[r2SCAN meta-GGA] Cs₂LiAlF₆ (space group P4/mmm, No. 123): volumetric mass density = 4.29 g cm⁻³, energy relative to the most stable decomposition products = 80 meV/atom, energy of cohesion = 4.56 eV atom⁻¹
[r2SCANh] Mg7Al2O10 (space group P2/m): theoretical band gap = 6.02 eV
[r2SCAN+U] Ag₃MnV₂O₈ (space group C2/m, No. 12): largest local moment = 3.38 μ_B, μ_0M_s = 0.00 T, energy by which FM order is favored over the best competing order = -2 meV per magnetic atom
[HSE06 hybrid DFT] Zn₂GeSe₄ (space group I4̄2m, No. 121): heat of formation = -0.62 eV atom⁻¹
[derived from diffusion Monte Carlo on cohesion (with LDA's fixed nodes, against r2SCAN)] BaMg₂Sb₂ (space group P3̄m1, No. 164): DMC lowering of the cohesive energy = 0.09 eV atom⁻¹
[HSE06 hybrid DFT] BaSr₂WO₆ (space group F4̄3m, No. 216): theoretical band gap = 4.24 eV
[HSE06 hybrid DFT] Zr₃Te₄I₄ (space group P3m1, No. 156): theoretical band gap = 1.22 eV
[GGA-PBE] RbPO₃ (space group Cmc2₁, No. 36): volumetric mass density = 2.90 g cm⁻³, energy relative to the most stable decomposition products = 10 meV/atom, energy of cohesion = 4.97 eV atom⁻¹
[GGA-PBE] BaSi (space group Cmcm, No. 63): volumetric mass density = 4.35 g cm⁻³, energy relative to the most stable decomposition products = -39 meV/atom, energy of cohesion = 3.67 eV atom⁻¹, density of states at the Fermi level = 0.32 per eV per atom; vs lab value: density 4.433 g/cm³ (X-ray)
[r2SCAN meta-GGA] Rb2Sr(O2)2He (space group I-42d): ε_elec from r2SCAN = 2.60
[r2SCAN meta-GGA] Mg₂Zn₃Si (space group P6₃/mmc, No. 194): magnetization M = 0.00 Bohr magnetons per atom
[GGA-PBE] Li₂WO₄ (space group I4̄2d, No. 122): volumetric mass density = 4.75 g cm⁻³, energy relative to the most stable decomposition products = -45 meV/atom, energy of cohesion = 5.72 eV atom⁻¹
[r2SCAN+rVV10] BiSiSe₃ (space group R3̄, No. 148): theoretical band gap = 1.04 eV
[r2SCAN meta-GGA] MnRuPd6 (space group Fm-3m): volume per atom = 14.9 Å3/atom
[r2SCAN disordered spins, mean field] CuCrF₆ (space group P2/c, No. 13), transition: Néel: Néel temperature in the mean-field approximation from disordered local moments = 600 K
[r2SCAN+rVV10] Cu₂Se (space group R3̄m, No. 166): theoretical Eg (direct) = 0.07 eV; vs lab value: Cu2Se (fluorite, Fm-3m): band gap 1.2 eV (300 K, direct, uncertain)
[r2SCAN+rVV10] Tl₃BiS₃ (space group R3m, No. 160): volumetric mass density = 7.81 g cm⁻³, energy of cohesion = 3.11 eV atom⁻¹
[r2SCAN meta-GGA] MgCd (space group Pmma): volume per atom = 20.9 Å3/atom; vs lab value: volume 21.31 Å³/atom (diffraction)
[r2SCAN+U+rVV10] Mn2I3Cl (space group C2): heat of formation = -0.96 eV atom⁻¹
[HSE06 hybrid DFT] Ba₄Lu₂Hf₄O₁₅ (space group P2₁, No. 4): volume per atom = 14.3 Å3/atom
[r2SCAN meta-GGA] Mn2Rh4PtAlB2 (space group Pmc21): heat of formation = -0.66 eV atom⁻¹
[r2SCAN+U] Na₂UF₆ (space group P3̄, No. 147): volume per atom = 12.8 Å3/atom; vs lab value: Na2UF6 (P3): volume 13.01 Å³/atom (diffraction)
[r2SCAN+U] CsCr6O12 (space group I4/m): largest local moment = 2.00 μ_B, μ_0M_s = 0.70 T, absolute spin polarisation at the Fermi level = 100 %, energy by which FM order is favored over the best competing order = 20.2 meV per magnetic atom
[HSE06 hybrid DFT] Li₂GeAs₂ (space group C2/c, No. 15): theoretical Eg (direct) = 1.42 eV
[r2SCAN meta-GGA] Na(NH₃)H (space group Cc, No. 9): volume per atom = 10.1 Å3/atom
[r2SCAN meta-GGA] ZrV₃P₂ (space group Pmn2₁, No. 31), NSP calculation: elastic shear modulus = 114 GPa, modulus of elasticity in tension = 286 GPa
[r2SCAN meta-GGA] MnPd₂Be (space group P4/mmm, No. 123): magnetization M = 0.00 Bohr magnetons per atom
[GGA-PBE] VNiAs (space group Pnma): incompressibility = 176 GPa
[r2SCAN meta-GGA] K₂CrO₄ (space group C2/m, No. 12): theoretical Eg (direct) = 3.30 eV
[r2SCAN+rVV10] ZrCl₂ (space group P1̄, No. 2): volume per atom = 23.6 Å3/atom; vs lab value: ZrCl2 (R3m): volume 21.33 Å³/atom (diffraction)
[HSE06 hybrid DFT] Na₂CdS₂ (space group P2/m, No. 10): theoretical Eg (direct) = 2.52 eV
[r2SCAN meta-GGA] ordered MnCo₂Ge₀.₅Si₀.₅ (space group R3̄m, No. 166): largest local moment = 3.11 μ_B, μ_0M_s = 1.30 T, absolute spin polarisation at the Fermi level = 97 %, energy by which FM order is favored over the best competing order = 79 meV per magnetic atom